tetragonal SmBi2O4I (space group No. 123) by r2SCAN -> upper limit of the phonon spectrum 548 1/cm, ⟨ωph⟩ 241 1/cm, first-moment Debye temperature 461 K, largest phonon band gap 9 1/cm, zero-point energy 44.7 meV per atom, specific heat capacity at constant volume cV (T = 298 K) 0.228 J g⁻¹ K⁻¹
monoclinic KLYF (space group No. 14) by r2SCAN -> upper limit of the phonon spectrum 575 1/cm, maximum ωLO(Γ) 575 1/cm, ⟨ωph⟩ 263 1/cm, first-moment Debye temperature 504 K, largest phonon band gap 0 1/cm, zero-point energy 48.9 meV per atom
hexagonal neodymium heptatantalate (space group No. 188) by r2SCAN -> upper limit of the phonon spectrum 991 1/cm, ⟨ωph⟩ 377 1/cm, first-moment Debye temperature 722 K, largest phonon band gap 44 1/cm, zero-point energy 70.0 meV per atom, specific heat capacity at constant volume cV (T = 298 K) 0.293 J g⁻¹ K⁻¹
orthorhombic YTiO3 by r2SCAN+U -> upper limit of the phonon spectrum 678 1/cm, maximum ωLO(Γ) 678 1/cm, ⟨ωph⟩ 339 1/cm, first-moment Debye temperature 649 K, largest phonon band gap 54 1/cm, zero-point energy 63.0 meV per atom
monoclinic Ca2RhSnO6 (space group No. 14) by r2SCAN (remark: may be too low, without LO-TO splitting) -> upper limit of the phonon spectrum 703 1/cm
α-magnesium sulfate by r2SCAN -> upper limit of the phonon spectrum 1301 1/cm, maximum ωLO(Γ) 1301 1/cm, ⟨ωph⟩ 526 1/cm, first-moment Debye temperature 1009 K, largest phonon band gap 284 1/cm, zero-point energy 97.8 meV per atom
rhombohedral Na3VO4·3H2O (space group No. 146) by r2SCAN -> upper limit of the phonon spectrum 3334 1/cm, maximum ωLO(Γ) 3334 1/cm, ⟨ωph⟩ 821 1/cm, first-moment Debye temperature 1575 K, largest phonon band gap 1403 1/cm, zero-point energy 152.7 meV per atom
garnet-type Sr3In2Ge3O12 by r2SCAN -> upper limit of the phonon spectrum 786 1/cm, ⟨ωph⟩ 352 1/cm, first-moment Debye temperature 675 K, largest phonon band gap 138 1/cm, zero-point energy 65.4 meV per atom, specific heat capacity at constant volume cV (T = 298 K) 0.426 J g⁻¹ K⁻¹
triclinic Ni7PtSi8 (space group No. 2) by r2SCAN -> upper limit of the phonon spectrum 434 1/cm, ⟨ωph⟩ 253 1/cm, first-moment Debye temperature 486 K, largest phonon band gap 11 1/cm, zero-point energy 47.1 meV per atom, specific heat capacity at constant volume cV (T = 298 K) 0.419 J g⁻¹ K⁻¹
cubic Sm3InN (space group No. 221) by r2SCAN -> upper limit of the phonon spectrum 434 1/cm, ⟨ωph⟩ 158 1/cm, first-moment Debye temperature 302 K, largest phonon band gap 133 1/cm, zero-point energy 29.3 meV per atom, specific heat capacity at constant volume cV (T = 298 K) 0.201 J g⁻¹ K⁻¹
cubic ZnIr2Se4 (space group No. 227) by r2SCAN -> upper limit of the phonon spectrum 255 1/cm, maximum ωLO(Γ) 251 1/cm, ⟨ωph⟩ 175 1/cm, first-moment Debye temperature 335 K, largest phonon band gap 0 1/cm, zero-point energy 32.5 meV per atom
monoclinic Sr5CaSe6 (space group No. 12) by r2SCAN+rVV10 -> upper limit of the phonon spectrum 220 1/cm, maximum ωLO(Γ) 220 1/cm, ⟨ωph⟩ 125 1/cm, first-moment Debye temperature 240 K, largest phonon band gap 0 1/cm, zero-point energy 23.3 meV per atom
AgNiAlF6 (space group P-31c) by r2SCAN+U -> upper limit of the phonon spectrum 653 1/cm, maximum ωLO(Γ) 653 1/cm, ⟨ωph⟩ 302 1/cm, first-moment Debye temperature 580 K, largest phonon band gap 52 1/cm, zero-point energy 56.2 meV per atom
monoclinic SnSbBS4 (space group No. 4) by r2SCAN+rVV10 -> upper limit of the phonon spectrum 915 1/cm, maximum ωLO(Γ) 915 1/cm, ⟨ωph⟩ 258 1/cm, first-moment Debye temperature 495 K, largest phonon band gap 387 1/cm, zero-point energy 48.0 meV per atom
FrAuSiS3 (space group C2/m) by r2SCAN+rVV10 -> upper limit of the phonon spectrum 599 1/cm, maximum ωLO(Γ) 599 1/cm, ⟨ωph⟩ 215 1/cm, first-moment Debye temperature 412 K, largest phonon band gap 69 1/cm, zero-point energy 39.9 meV per atom
tetragonal KCuO (space group No. 139) by r2SCAN -> upper limit of the phonon spectrum 640 1/cm, maximum ωLO(Γ) 639 1/cm, ⟨ωph⟩ 239 1/cm, first-moment Debye temperature 458 K, largest phonon band gap 213 1/cm, zero-point energy 44.4 meV per atom
orthorhombic tin monosulfide (space group No. 19) by r2SCAN+rVV10 -> upper limit of the phonon spectrum 300 1/cm, maximum ωLO(Γ) 300 1/cm, ⟨ωph⟩ 151 1/cm, first-moment Debye temperature 290 K, largest phonon band gap 53 1/cm, zero-point energy 28.1 meV per atom; vs measured: SnS (phase not stated): Debye temperature 270 K (80 K)
triclinic CaSc2MoO6 (space group No. 1) by r2SCAN+U -> upper limit of the phonon spectrum 706 1/cm, maximum ωLO(Γ) 705 1/cm, ⟨ωph⟩ 355 1/cm, first-moment Debye temperature 681 K, largest phonon band gap 21 1/cm, zero-point energy 66.0 meV per atom
orthorhombic CZTS (space group No. 31) by r2SCAN -> upper limit of the phonon spectrum 362 1/cm, maximum ωLO(Γ) 362 1/cm, ⟨ωph⟩ 198 1/cm, first-moment Debye temperature 379 K, largest phonon band gap 71 1/cm, zero-point energy 36.8 meV per atom; vs measured: Cu2ZnSnS4 (I-4): Debye temperature 302 K (single crystal, calorimetric, heat capacity below 7 K)
TbRhO3 (space group Pnma) by r2SCAN -> upper limit of the phonon spectrum 648 1/cm, maximum ωLO(Γ) 648 1/cm, ⟨ωph⟩ 345 1/cm, first-moment Debye temperature 661 K, largest phonon band gap 0 1/cm, zero-point energy 64.1 meV per atom
tetragonal Ag2BeSiS4 (space group No. 82) by r2SCAN -> upper limit of the phonon spectrum 569 1/cm, maximum ωLO(Γ) 569 1/cm, ⟨ωph⟩ 258 1/cm, first-moment Debye temperature 495 K, largest phonon band gap 72 1/cm, zero-point energy 48.0 meV per atom
tetragonal GdBi2O4Br (space group No. 123) by r2SCAN -> upper limit of the phonon spectrum 570 1/cm, ⟨ωph⟩ 247 1/cm, first-moment Debye temperature 474 K, largest phonon band gap 0 1/cm, zero-point energy 46.0 meV per atom, specific heat capacity at constant volume cV (T = 298 K) 0.239 J g⁻¹ K⁻¹
orthorhombic copper silver selenide (space group No. 63) by r2SCAN (remark: may be too low, without LO-TO splitting) -> upper limit of the phonon spectrum 249 1/cm
monoclinic C5H4CoNO3P (space group No. 14) by r2SCAN+rVV10 -> upper limit of the phonon spectrum 3251 1/cm, ⟨ωph⟩ 932 1/cm, first-moment Debye temperature 1789 K, largest phonon band gap 1527 1/cm, zero-point energy 173.4 meV per atom, specific heat capacity at constant volume cV (T = 298 K) 0.776 J g⁻¹ K⁻¹